Compound	Space group	Case	Functional	Computed direct band gap [eV]	measured
ordered In$_{0.25}$Ga$_{0.75}$Se$_{0.25}$S$_{0.75}$	P3m1	(0001) plane strained biaxially by +0.8%	GW (G₀W₀@PBE)	1.828	-
ordered W$_{0.75}$Mo$_{0.25}$S$_2$	Pmm2	ε$_{biax}$ = -3.6% in the (010) plane, all other strains zero	HSE06@PBE	1.644	W0.75Mo0.25S2 (alloy, P63/mmc): band gap 2.27 eV (1 layer, 300 K, scanning tunnelling spectroscopy)
rocksalt MgS	Fm-3m	(111) plane strained biaxially by +0.75%	TASK	6.369	-
SnGeSeTe	Pmc21	-1% biaxial strain in the (100) plane	rev-vdW-DF2	0.371	-